DFT results

[DFT-HSE06] Re2Mo10ThPbSe4S12 (P-1, #2): computed band gap = 1.5 eV
[DFT-HSE06] Sb4Te4SeS (R-3m, #166): computed band gap = 0.4 eV
[DFT-r2SCAN] TlSe-type GaInSe2 (I4/mcm, #140), spin polarisation off: computed band gap = 0.0 eV
[DFT-HSE06] Zr5YBaCs11As12 (P1, #1): computed band gap = 1.2 eV
[DFT-HSE06] CdGeAs2 (cadmium germanium arsenide) (Pna2_1, #33): computed band gap = 0.7 eV [measured: CdGeAs2 (I-42d): band gap 0.53 eV]
[DFT-r2SCAN] WHfAl6La4Sr4O24 (C2/m, #12): computed band gap = 2.6 eV
[GW (G₀W₀@r2SCAN)] Si2BP (I-42d, #122): computed band gap = 1.1 eV
[DD-r2SCANH with spin-orbit coupling] YGeO2(AsO4) (P21/m): computed band gap = 6.4 eV
[DFT-HSE06] hexagonal WSi2 (P6222): computed band gap = 0.4 eV [measured: WSi2 (hexagonal, P6222): band gap 0.4 eV (film, from temperature dependence of resistivity, resistivity versus temperature)]
[DFT-HSE06] NbAgSe3 (Pnma, #62): computed band gap = 0.3 eV
[HSE06 with spin-orbit coupling] YAl3B3O12H3 (R3, #146): computed band gap = 7.6 eV
[HSEsol] Be5Sb2SiTe4 (P-4m2, #115): computed band gap = 1.6 eV
[r2SCANh] PrNdW2N6 (R3) (remark: 4f levels left out): computed band gap = 2.2 eV
[HSE06+D3] Cu2Ge2HI3 (P3m1): computed band gap = 1.0 eV
[DFT-r2SCAN] Zn4CeSr4LiP7 (R3m, #160): computed band gap = 0.4 eV
[DFT-PBEsol] YGe2 (I41/amd): computed band gap = 0.0 eV [measured: band gap 0 eV (Cc (tetragonal), a metal, no gap)]
[DFT-HSE06] La3Si6N11 (P4bm): computed band gap = 4.3 eV
[DFT-HSE06] Al2K8O7 (Pa-3, #205): computed band gap = 3.4 eV
[HSE06+D3] MgI2 (magnesium iodide) (Ibam, #72): computed band gap = 4.5 eV
[DFT-r2SCAN] Fe6Ta5GeSb4 (P1, #1): computed band gap = 0.1 eV
[r2SCAN+rVV10] K2Sn2S3 (I213): computed band gap = 1.2 eV
[HSE06+D3] Li2Mg2S3 (P63/mmc): computed band gap = 4.6 eV
[DFT-HSE06] KScBr4 (P21/c): computed band gap = 4.5 eV
[DFT-PBEsol] Tl4SrTe (Cmcm, #63): computed band gap = 0.0 eV